Calculated properties

Compound, Space group, Case, Method, Remark, Result, measured
hexagonal ZnWN2, #194, -, SevenNet-l3i5 (machine-learned potential), without LO-TO splitting, highest optical phonon frequency at Γ 676 cm^-1, -
tetragonal Al3PAs2, #119, "(001) biaxial strain, ε = +2%", GFN1-xTB (tight binding), -, strain-induced change in total energy 4.364 meV/atom; avg. in-plane stress (+ = tension) 1.582 GPa, -
CsRbLi2Se2, P4mm, -, DFT (LDA), -, heat of formation -1.37 eV atom⁻¹, -
cubic Nb3AuN, #221, -, DFT-r2SCAN, -, a-axis lattice constant 4.241 angstrom; theoretical density 10.66 g/cm³; average nearest-neighbour interatomic distance 2.296 angstrom, -
tetragonal ordered Mg0.4Cd0.6Te, #119, -, DD-r2SCANH+SOC, -, theoretical smallest valence-to-conduction band gap at the same k-point 2.335 eV, "Mg0.4Cd0.6Te (alloy, F-43m): band gap = 2.35 eV (film, 5 K)"
inverse Heusler Mn2FeGa, #216, "(001) biaxial strain, ε = -1%", DFT-r2SCAN, -, theoretical VBM–CBM gap 0.00 eV, -
Zr2InC MAX phase, P63/mmc, -, SevenNet-0 (machine-learned potential), -, volume per atom 18.6 Å^3/atom, -
D022 VPt3, -, +0.75% axial strain in the [110] direction, DFT-r2SCAN, without LO-TO splitting, highest optical phonon frequency at Γ 192 cm^-1, -
trigonal SrCa2S3, #164, -, PBEsol+SOC, -, hole effective mass (harmonic mean over directions) 0.513 mₑ, -
tetragonal TiZnIn2, #123, lattice fixed to that of ScZnIn2, DFT-r2SCAN, "doubtful: differences from other cells or methods may come from unequal k-meshes, smearings or other settings", lowest zone-center optical phonon frequency (negative if imaginary) 79.80 cm^-1, -
InAs, I4/m, -, DFT-r2SCAN, -, volume per atom 23.6 Å^3/atom, InAs (F-43m): volume = 27.79 Å³/atom (diffraction)
ScYAl2N4, P2/m, -, MACE-MPA-0+D3(BJ) (machine-learned potential), without LO-TO splitting, highest optical phonon frequency at Γ 696 cm^-1, -
tetragonal Y2La4Pd3Pt3, #139, lattice fixed to that of Ca2La4Pd3Pt3, DFT-PBEsol, -, theoretical VBM–CBM gap 0.00 eV, -
tetragonal SrYSn4, #119, -, SevenNet-0 (machine-learned potential), doubtful: it relaxed to a cell whose proportions differ from the given one's by over 8%, lowest zone-center optical phonon frequency (negative if imaginary) -37.19 cm^-1, -
AlSnTe3, P-31m, -, optB86b-vdW, -, volume per atom 32.3 Å^3/atom, -
tetragonal Sr2Cr3As2O2, #119, -, MACE-MPA-0 (machine-learned potential), without LO-TO splitting, highest optical phonon frequency at Γ 457 cm^-1, -
tetragonal CaGaAlTe4, #125, -, PET-OMat-S+D3(BJ) (machine-learned potential), -, isotropic shear modulus μ (Hill approximation) 17.10 GPa; modulus of elasticity (Hill average) 43.23 GPa; elastic constant C11 41.37 GPa; elastic constant C12 26.73 GPa; elastic constant C13 16.25 GPa; elastic constant C33 77.77 GPa, -
orthorhombic Sr3PbO4, #38, -, evGW0@r2SCAN, -, theoretical smallest valence-to-conduction band gap at the same k-point 2.941 eV, -
hexagonal SrCuAg, #187, -, optB88-vdW, doubtful, ⟨vF⟩ 6.843 10⁵ m/s, -
tetragonal BaAg2Ge2, #139, -, DFT-PBEsol, -, volume per atom 22.1 Å^3/atom, volume = 22.42 Å³/atom (diffraction)
rhombohedral In6AlAs6Sb, #160, at a pressure of 1 GPa, DFT-r2SCAN, -, a-axis lattice constant 4.295 angstrom; c 73.85 angstrom; theoretical density 5.436 g/cm³; average nearest-neighbour interatomic distance 2.606 angstrom; shortest As–neighbor distance in the first coordination shell 2.441 angstrom; distance from arsenic to the furthest atom in its first coordination sphere 2.633 angstrom, -
Ni2CuIn, P4/mmm, -, MS-B86bl, -, theoretical VBM–CBM gap 0.00 eV, -
GeS2, P42/nmc, -, r2SCAN+rVV10, -, theoretical smallest valence-to-conduction band gap at the same k-point 1.743 eV, -
hexagonal YAuSi, #189, -, DFT-HSE06, -, theoretical VBM–CBM gap 0.00 eV, -
orthorhombic GaAl3PAs3, #38, "(001) biaxial strain, ε = -3%", DFT-r2SCAN, -, volume per atom 21.5 Å^3/atom, -
orthorhombic Sn3Si2Ge, #44, "ε_biax = -1.5% in the (001) plane, all other strains zero", DFT-HSE06, -, average nearest-neighbour interatomic distance 2.487 angstrom; shortest Si–neighbor distance in the first coordination shell 2.385 angstrom; distance from silicon to the furthest atom in its first coordination sphere 2.582 angstrom, -
hexagonal IrIn2, #189, -, DFT-PBEsol, -, lowest zone-center optical phonon frequency (negative if imaginary) 78.39 cm^-1, -
Sr6AsN, C2/m, -3% uniaxial strain along [100], DFT (LDA), without LO-TO splitting, highest optical phonon frequency at Γ 335 cm^-1, -
rhombohedral ordered Ti1.5Zr1.5Au, #155, -, r2SCAN+rVV10, -, heat of formation -0.36 eV atom⁻¹, -
orthorhombic K2TaNbO6, #44, -, N12, -, theoretical smallest valence-to-conduction band gap at the same k-point 2.087 eV, -
Ag2GeS3, Cmc21, -, DFT-PBEsol, -, volume per atom 21.6 Å^3/atom, volume = 22.06 Å³/atom (diffraction)
BaSrPt2O6, Amm2, -, DFT-r2SCAN, doubtful, electron band mass 1.60 mₑ, -